Compound, Space group, Case, Theory, Remark, Result, experiment
ScB7N8, Amm2, -, GFN1-xTB (tight binding), -, mean atomic volume 8.7 A^3/atom, -
rhombohedral InGaSeTe, No. 160, -, PBE+D3(BJ), doubtful: the gap is so narrow that the bands may be inverted, harmonic mean of the directional hole effective masses 0.091 m_e, -
LaLuO3, P3m1, -, LDA, -, calculated energy gap 3.96 eV, "LaLuO3 (perovskite, Pnma): optical gap = 5.6 eV"
trigonal Pt2SSe3, No. 156, uniaxially strained by +2.4% along [11-20], r2SCAN, doubtful, DOS within ~0.2 eV of E_F 0.158 states/eV per atom, -
hexagonal Al2SeS, No. 187, -, PBE+D3(BJ), -, lowest zone-center optical phonon frequency (negative if imaginary) 25.33 cm^-1, -
CrSi2, P6422, -, rSCAN, -, mean atomic volume 11.7 A^3/atom, volume = 12.02 Å³/atom (diffraction)
MnZnTiO4, Imma, +1.5% uniaxial strain along [001], PBE, -, mean atomic volume 11.4 A^3/atom, -
Mg16NiAl12, R3m, -, PBE, -, mean atomic volume 19.5 A^3/atom, -
Nb2Ta3Ru3, R-3m, at 3 GPa, PW91, -, DOS within ~0.2 eV of E_F 0.974 states/eV per atom, -
rhombohedral Mo2PS2, No. 166, pressure: 1.5 GPa, PBE+D3(BJ), -, mean atomic volume 15.4 A^3/atom, -
tetragonal Ag2BC2, No. 139, -, r2SCAN, -, DOS within ~0.2 eV of E_F 0.345 states/eV per atom, -
tetragonal tungsten molybdenum selenide WMoSe6, No. 123, -, revTPSS, -, DOS within ~0.2 eV of E_F 0.767 states/eV per atom, -
monoclinic In2GeSiO7, No. 8, "(010)-plane biaxial strain: +2%, cell clamped out of plane", SevenNet-l3i5 (machine-learned potential), -, strain energy 9.578 meV/atom; average of the two in-plane principal stresses (tension taken as positive) 5.746 GPa, -
hexagonal In2SeS, No. 187, -, LDA, -, bulk modulus K 32 GPa, -
monoclinic Al4P3As, No. 8, uniaxially strained by -1.2% along [010], revPBE, -, harmonic mean of the directional hole effective masses 0.328 m_e, -
orthorhombic zirconium titanate, No. 47, uniaxially strained by +2% along [001], r2SCAN, -, lattice parameter a 3.105 Å; cell length b 6.701 Å; cell length c 6.864 Å; density ρ 4.724 g/cm³; mean NN distance 2.015 Å; minimum first-shell distance around Zr 2.057 Å, "unstrained ZrTiO4 (orthorhombic, Pbcn): density = 5.15 g/cm³ (theoretical density from unit cell)"
monoclinic HfZrCl4F4, No. 3, -, SevenNet-l3i5+D3(BJ) (machine-learned potential), -, bulk modulus K 10 GPa, -
MoReSe4, -, "sheet, on the lattice of MoReS4", LDA, -, DOS within ~0.2 eV of E_F 0.369 states/eV per atom, -
In4Te2SeS, -, "two-dimensional crystal, uniaxial Δa/a_0 = -0.75%, with a the shortest lattice vector", HSE06@PBE, doubtful, valence band maximum below the vacuum level 5.63 eV, -
rock-salt indium(II) selenide, -, -, LDA, -, DOS within ~0.2 eV of E_F 0.473 states/eV per atom, -
PbMg3Se2Te2, Cm, -, PBEsol, -, mean atomic volume 30.8 A^3/atom, -
monoclinic ZrHfCN, No. 8, (010)-plane biaxial strain: +2%, LAK, -, DOS within ~0.2 eV of E_F 0.234 states/eV per atom, -
orthorhombic nickel monoboride, No. 63, -, PBEsol, -, lowest zone-center optical phonon frequency (negative if imaginary) 207.8 cm^-1, -
Y2ScAlO6, P4/mmm, on the lattice of Bi2ScAlO6, PBE, -, mean NN distance 2.080 Å; average of the 12 shortest interatomic distances from the Y site 2.788 Å, -
trigonal magnesium zinc selenide MgZn2Se3, No. 156, -, PBE, -, effective mass of electrons 0.12 m_e, -
monoclinic gallium aluminum oxide Ga3AlO6, No. 8, uniaxially strained by +1% along [001], LDA, -, mean atomic volume 10.1 A^3/atom, -
tetragonal lanthanum lead sulfide La2PbS4, No. 122, "(110)-plane biaxial strain: -2.4%, cell clamped out of plane", PBEsol, -, harmonic mean of the directional hole effective masses 0.740 m_e; strain energy 15.88 meV/atom; average of the two in-plane principal stresses (tension taken as positive) -4.742 GPa, -
orthorhombic tantalum tungsten selenide TaWSe4, No. 59, uniaxially strained by +2% along [001], PBE+D3(BJ), -, "strain energy 3.837 meV/atom; σ (uniaxial, tension positive) 3.051 GPa", -
orthorhombic NbMn intermetallic, No. 65, -, PBE, -, bulk modulus K 181 GPa, -
cubic HS, No. 225, -, LDA, -, DOS within ~0.2 eV of E_F 0.422 states/eV per atom; avg. Fermi velocity v_F 9.537 10⁵ m/s; relative energy E_rel (reference: P41212 structure) 980.2 meV/atom, -
tetragonal potassium copper vanadium nitride KCuVN2, No. 115, -, SevenNet-0 (machine-learned potential), without LO-TO splitting, top zone-centre optical mode 389 cm^-1, -
TaNb3N4, Pmm2, +4.5% biaxial strain in the (001) plane, PBE, -, mean atomic volume 11.8 A^3/atom, -